With AM05, we obtain for Ti$_3$Sn (P4/mmm, No. 123) a volume of 17.3 Å³/atom. With DFT-PBEsol, we obtain for Ba2CaRuO6 (I4/m) (remark: not the ground state) a volume of 14.2 Å³/atom. Calculations on Hf$_4$N$_4$AtBr$_3$ (Fmm2, No. 42) with r2SCAN+D3(BJ) yield a volume of 22.4 Å³/atom. Calculations on InNbO$_4$ (P2/c, No. 13) (at 8 GPa) with rev-vdW-DF2 yield a volume of 11.9 Å³/atom. In experiments on InNbO4 (P2/c) at ambient pressure, the volume is 11.96 Å³/atom (diffraction). Calculations on ordered Mg$_{0.75}$Hg$_{0.25}$Te (R3m, No. 160) with MACE-MPA-0 (machine-learned potential) yield a volume of 35.2 Å³/atom. Calculations on RhCu$_2$ (Fd$\bar{3}$m, No. 227) with PET-OMat-S (machine-learned potential) yield a volume of 12.6 Å³/atom. Calculations on Ni2CuIn (P4/mmm) with vdW-DF3-opt2 yield a volume of 13.0 Å³/atom. With hybrid DFT (HSE06), we obtain for RuRh$_7$ (Fm$\bar{3}$m, No. 225) a volume of 13.4 Å³/atom. With DFT-PBEsol, we obtain for VRh (P2/m) a volume of 13.2 Å³/atom. Experiment gives VRh (P4/mmm) a volume of 13.58 Å³/atom (diffraction). With DFT (r2SCAN), we obtain for Si$_2$CSn (Fmm2, No. 42) (+2.4% biaxial strain in the (001) plane) a volume of 19.3 Å³/atom. With rVV10, we obtain for NbTiS$_3$Te (P3m1, No. 156) a volume of 21.8 Å³/atom. Calculations on TiNi$_2$Si$_2$ (I4/mmm, No. 139) with DFT (r2SCAN) yield a volume of 12.7 Å³/atom. Calculations on As2 K3 Na2 Rb1 (No. 156) with LC-ωPBE yield a volume of 32.5 Å³/atom. Calculations on W$_2$SnS$_3$Se$_3$ (Cm, No. 8) with PET-OMat-S+D3(BJ) (machine-learned potential) yield a volume of 20.6 Å³/atom. Calculations on ZrSi (F$\bar{4}$3m, No. 216) with DFT (LDA) yield a volume of 26.5 Å³/atom. Experimentally, ZrSi (Cmcm) has a volume of 17.49 Å³/atom (diffraction). With PET-OMat-S+D3(BJ) (machine-learned potential), we obtain for Pt3ZnO6 (Cmmm) a volume of 11.4 Å³/atom.